Computed values

When ordered Ge0.75Si0.25O2 [C2/m] (uniaxially strained by +0.75% along [100]) is calculated with rigid-ion Morse (force field), the mean atomic volume is 9.2 Å^3/atom.
We ran MACE-MPA-0 (machine-learned potential) on NiAl4 [R-3m] and found that its mean atomic volume is 14.9 Å^3/atom.
We ran PBEsol on ordered W0.75Mo0.25O3 [Pmm2] and found that its mean atomic volume is 13.9 Å^3/atom.
We ran PBE on CdInGaSe4 [I-4] ((110) biaxial strain, ε∥ = -4.5%, ε⊥ = 0) and found that its harmonic mean of the directional hole effective masses is 0.226 m0, its strain energy is 29.84 meV atom⁻¹ and its ⟨σ∥⟩ (tension positive) is -4.046 GPa.
When a sheet of Mo2SeTe3 is calculated with PBEsol (remark: doubtful), the E_vac − E_CBM is 3.65 eV.
We ran TPSS on Be2Mn [P63/mmc] (+0.8% biaxial strain in the (0001) plane) and found that its density of states N(E) averaged over approximately EF ± 0.4 eV is 0.662 states/eV per atom.
When ordered BaZr0.5Ti0.5O3 [P4mm] (-2% equibiaxial strain in (110)) is calculated with PBEsol, the mean atomic volume is 13.3 Å^3/atom.
When ordered PbSe0.75Te0.25 [P4mm] is calculated with PET-MAD-S 1.6 (machine-learned potential) (remark: doubtful: it includes the strain energy of another functional's geometry), the enthalpy of formation is -0.62 eV atom⁻¹.
We ran LDA on FeSe [P63/mmc] (uniaxially strained by +1.5% along [1-100]) and found that its density of states N(E) averaged over approximately EF ± 0.2 eV is 1.098 states/eV per atom, its Fermi velocity averaged over the Fermi surface is 2.659 10⁵ m/s, its spin polarization near the Fermi level is -29.52 % and its max. atomic spin moment ms is 1.599 Bohr magnetons.
When In3Ga2P2As3 [R3m] (at 2 GPa) is calculated with r2SCAN, the mean atomic volume is 24.4 Å^3/atom.
We ran r2SCAN on CaMgGe [F-43m] and found that its wavenumber of the lowest-lying optical phonon at the Brillouin zone centre (negative if imaginary) is 207.2 cm⁻¹.
We ran r2SCAN on Fe2PtPd [Pmm2] (spins ferromagnetic) (remark: doubtful: it includes the strain energy of another functional's geometry) and found that its enthalpy of formation is -0.20 eV atom⁻¹.
When Mn5B2P [I4/mcm] is calculated with PBE, the magnetic moment is 1.01 Bohr magnetons per atom. Experimentally, Mn5B2P (I4/mcm) has a saturation moment per atom of 0.6675 μB (polycrystal, 5 K, SQUID magnetometry).
We ran PBEsol on FeCoNi [Amm2] (-1.5% equibiaxial strain in (001)) and found that its calculated E_gap is 0.00 eV.
We ran LDA on ordered Si0.5Ge0.5 [Pmma] and found that its wavenumber of the lowest-lying optical phonon at the Brillouin zone centre (negative if imaginary) is 98.74 cm⁻¹.
When GaAl2PAs2 [P3m1] (+0.75% biaxial strain in the (0001) plane) is calculated with GFN1-xTB (tight binding), the strain energy is 1.123 meV atom⁻¹ and the ⟨σ∥⟩ (tension positive) is 1.032 GPa.
We ran MACE-MPA-0 (machine-learned potential) on PtNi7Si8 [Cm] (uniaxially strained by +3% along [010]) and found that its mean atomic volume is 12.6 Å^3/atom.
When Ba2Mn2Sb3Bi [Immm] (-1.5% biaxial strain in the (001) plane) is calculated with PBE, the max. atomic spin moment ms is 3.761 Bohr magnetons, the strain energy is 3.504 meV atom⁻¹ and the ⟨σ∥⟩ (tension positive) is -1.197 GPa.
We ran SCAN on ordered Hf0.5Zr0.5GeO4 [Amm2] (with the lattice vectors of HfZrTi2O8) (remark: doubtful) and found that its harmonic mean of the directional hole effective masses is 1.886 m0.
We ran PBEsol on wurtzite SiC (+2% equibiaxial strain in (0001)) and found that its wavenumber of the lowest-lying optical phonon at the Brillouin zone centre (negative if imaginary) is 253.9 cm⁻¹ and its orientationally averaged electronic relative permittivity εr,∞ is 7.247. In the lab, unstrained SiC (2H, P63mc) shows an electronic permittivity of 6.84 (along c).
We ran PBEsol on GeSiN2O [Cm] (uniaxially strained by +1% along [100]) and found that its largest N–ligand distance in the first coordination shell is 1.848 Å.
When ordered GaP0.4As0.4Sb0.2 [I-4m2] is calculated with LDA, the bulk modulus is 75 GPa.
We ran r2SCAN on MgLa6Al [P4/mmm] and found that its density of states N(E) averaged over approximately EF ± 0.2 eV is 1.259 states/eV per atom.
We ran r2SCAN on AlBN2 [Pmc21] (uniaxially strained by +2% along [100]) and found that its mean atomic volume is 8.2 Å^3/atom.
We ran r2SCAN on ilmenite-type NaNbO3 and found that its calculated E_gap is 4.50 eV. Experimentally, NaNbO3 (perovskite, Pbcm) has a band gap of 3.3 eV.
When TiMoCo4 [F-43m] (+1.5% strain along the [111] axis, no transverse cell relaxation) is calculated with optB88-vdW, the density of states N(E) averaged over approximately EF ± 0.2 eV is 1.784 states/eV per atom.
We ran AM05 on ordered Mg0.2Zn0.8O [Cm] ((100) biaxial strain, ε∥ = +2%, ε⊥ = 0) and found that its harmonic mean of the directional hole effective masses is 0.552 m0.
We ran SevenNet-l3i5 (machine-learned potential) on Rb2Zr2O5 [P4/mmm] and found that its bulk modulus is 87 GPa.
When C54 TiSi2 [Fddd] (+3% biaxial strain in the (001) plane, other dimensions held) is calculated with PET-OMat-S (machine-learned potential), the strain energy is 22.14 meV atom⁻¹ and the ⟨σ∥⟩ (tension positive) is 7.841 GPa.
When AuGaTe2 [P3m1] is calculated with TPSS, the density of states N(E) averaged over approximately EF ± 0.2 eV is 0.303 states/eV per atom and the Fermi velocity averaged over the Fermi surface is 3.297 10⁵ m/s.
We ran MACE-MPA-0 (machine-learned potential) on TiMoCu [F-43m] and found that its wavenumber of the lowest-lying optical phonon at the Brillouin zone centre (negative if imaginary) is 140.7 cm⁻¹.
We ran PBEsol on LiLa4AuO8 [Cmmm] and found that its cell parameter a is 5.714 Å, its lattice constant b is 12.37 Å, its unit cell dimension c is 5.714 Å, its crystallographic density Dx is 7.298 g/cm3, its average nearest-neighbour interatomic distance is 2.219 Å and its shortest center-to-vertex distance in the Au coordination polyhedron is 2.008 Å. Measurements on it find a = 5.762, b = 12.466, c = 5.768 Å (diffraction, on the paper's own axes).